crystal; symmetry; system; lab value; functional; remark; top optical phonon [cm-1]
CsSnTlCl6; P312; -; -; PET-MAD-S 1.6+D3(BJ) (machine-learned potential); without LO-TO splitting; 243
ordered Sn0.4Ge0.6; R-3m; -; -; r2SCAN; without LO-TO splitting; 267
scandium aluminum nitride Sc6AlN7; R-3; -; -; r2SCAN; without LO-TO splitting; 630
CaAl2SiSn; P3m1; -; -; HSE06; without LO-TO splitting; 341
cadmium magnesium sulfide Cd5MgS6; C2/m; -; -; r2SCAN; without LO-TO splitting; 285
CdZn3S2Te2; R3m; -; -; PBEsol; without LO-TO splitting; 322
calcium palladium hydride Ca2PdH4; I4/mmm; -; -; MACE-MPA-0 (machine-learned potential); without LO-TO splitting; 1780
GaGeSb; P-3m1; -; -; LDA; without LO-TO splitting; 252
rubidium chromium sulfide RbCrS2; R3m; +1% isotropic strain within the (10-10) plane; -; HSE06; without LO-TO splitting; 344
Co-Ni-Mn compound Co3NiMn4; Im-3m; -; -; MEAM (force field); without LO-TO splitting; 282
CoPd3; P4/mmm; +2% biaxial strain in the (001) plane, other dimensions held; -; r2SCAN; without LO-TO splitting; 224
rocksalt TaC; -; +3% strain along the [111] axis, no transverse cell relaxation; -; N12; without LO-TO splitting; 562
IrGe2; Fm-3m; -; -; PBEsol; without LO-TO splitting; 182
WSSe; R3m; -; WSSe (Janus 2H-type monolayer, P3m1): highest zone-centre phonon = 423 cm⁻¹ (monolayer, 10 K, Raman); SevenNet-0+D3(BJ) (machine-learned potential); without LO-TO splitting; 398
marcasite-type OsN2; -; -; -; HSEsol; without LO-TO splitting; 986
Sc3Te2Se; P-3m1; uniaxially strained by -4.5% along [0001]; -; optB88-vdW; without LO-TO splitting; 228
chalcopyrite CuGaS2; -; uniaxially strained by -3% along [110]; unstrained CuGaS2 (chalcopyrite, I-42d): highest zone-centre phonon = 372 cm⁻¹ (Raman spectroscopy); r2SCAN; without LO-TO splitting; 369
cesium potassium sodium antimonide CsKNaSb; P-3m1; uniaxially strained by -4.5% along [11-20]; -; HSE06; without LO-TO splitting; 167
lithium indium gallium oxide Li2InGaO4; I-4; pressure: 3 GPa; -; PET-OMat-S+D3(BJ) (machine-learned potential); without LO-TO splitting; 639
Mg-Ti-Ni-Cu compound MgTiNiCu; F-43m; -; -; MACE-MPA-0 (machine-learned potential); without LO-TO splitting; 295
cesium potassium gold chloride CsK3AuCl3; Pm-3m; +1.5% isotropic strain within the (111) plane; -; r2SCAN; without LO-TO splitting; 158
calcium aluminum arsenide CaAlAs; I4/mmm; -; -; HSE06; without LO-TO splitting; 255
TaRh; P4/mmm; on the lattice of VRh; -; HSE12; without LO-TO splitting; 291
cesium scandium oxide CsScO2; R-3m; -; -; SG4; without LO-TO splitting; 494
fluorite-type PtSn2; Fm-3m; -; -; PET-OMAD-S (machine-learned potential); without LO-TO splitting; 142
aluminum tungsten nitride AlWN3; Ama2; -; -; PET-OMAD-S (machine-learned potential); without LO-TO splitting; 1157
Ru-Cu compound Ru2Cu3; I4/mmm; -; -; r2SCAN; without LO-TO splitting; 244
In-Al-Bi compound In2AlBi3; Cm; lattice fixed to that of In2AlSb3; -; PET-OMAD-S (machine-learned potential); without LO-TO splitting; 246
cubic perovskite BaFeO3; -; -; -; HSE06; without LO-TO splitting; 450
indium gallium aluminum nitride InGa3AlN5; R3m; -; -; HSE06; without LO-TO splitting; 796
Mo-Pt compound MoPt3; P4/mmm; -; -; r2SCAN; without LO-TO splitting; 236
Rh-Zn-In compound Rh2ZnIn; P4/mmm; -; -; LDA; without LO-TO splitting; 221